First-principles data

[PET-MAD-S 1.6 (machine-learned potential)] SnSi3C4 (space group P-43m), +1% uniaxial strain along [111] (remark: without LO-TO splitting): top optical phonon = 825 cm-1
[WC] rock-salt CsBr (space group Fm-3m) (remark: without LO-TO splitting): top optical phonon = 70 cm-1; vs experiment: CsBr (Pm-3m): highest zone-centre phonon = 76.39 cm⁻¹ (measured phonon dispersion)